Computed values

## manganese aluminate spinel in Fd-3m
rVV10 results
G (polycrystalline average): 74.2 GPa
isotropic Young's modulus: 196 GPa
isotropic Poisson ratio ν: 0.319
elastic tensor component C11: 253 GPa
elastic tensor component C12: 144 GPa
elastic tensor component C13: 144 GPa
measured: shear modulus = 88.7 GPa (single crystal, Brillouin scattering), C11 = 271.3 GPa (single crystal, Brillouin scattering), C12 = 164.8 GPa (single crystal, Brillouin scattering)